1. NdTbBr5 (P21/m): r²SCAN+rVV10 cell volume per atom 30 A^3/atom
2. Rb3CrCl7 (P4/mbm): r²SCAN+U+rVV10 cell volume per atom 28 A^3/atom
3. La11Ag9Au4 (Cmmm): r²SCAN cell volume per atom 27 A^3/atom
4. LaYAlSi (Amm2): r²SCAN cell volume per atom 26 A^3/atom
5. PrRu2Al10 (Cmcm): r²SCAN cell volume per atom 16 A^3/atom
6. elpasolite Rb2KScF6 (Fm-3m): r²SCAN cell volume per atom 18 A^3/atom; vs experiment: volume 18.34 Å³/atom (300 K, diffraction)
7. Ca6CuSb2 (P-62m): r²SCAN+rVV10 cell volume per atom 30 A^3/atom
8. Ag2Mn3O8 (C2/m): r²SCAN+U cell volume per atom 11 A^3/atom
9. Sr2AgAu2 (P4/mbm): r²SCAN cell volume per atom 27 A^3/atom
10. RbCuAu2S2 (C2/m): r²SCAN+rVV10 cell volume per atom 25 A^3/atom
11. Ta4GeC2Sb (P-6m2): r²SCAN cell volume per atom 15 A^3/atom
12. Ag2InSn (P4/mmm): r²SCAN cell volume per atom 21 A^3/atom
13. Th3P4-type Nd3Te4: r²SCAN+rVV10 cell volume per atom 31 A^3/atom; vs experiment: volume 29.95 Å³/atom (diffraction)
14. Cu6Au2Al (C2/m): r²SCAN cell volume per atom 14 A^3/atom
15. V5Zn (Cmmm): r²SCAN cell volume per atom 14 A^3/atom
16. Au3Sn4 (C2/m): r²SCAN cell volume per atom 24 A^3/atom